crystal	symmetry	functional	cell volume per atom [A^3/atom]	lab value
La$_{10}$Al$_{4}$Ge$_{11}$	C2/m	r2SCAN	25	-
C$_{2}$H$_{2}$Cl$_{2}$N$_{2}$PbS$_{2}$	P2$_{1}$2$_{1}$2$_{1}$	r2SCAN+rVV10	17	volume 17.56 Å³/atom (293 K, diffraction)
Rb$_{4}$Ca$_{3}$Br$_{10}$	I4/mmm	r2SCAN+rVV10	36	-
Pd$_{5}$InAl	P4/mmm	r2SCAN	16	-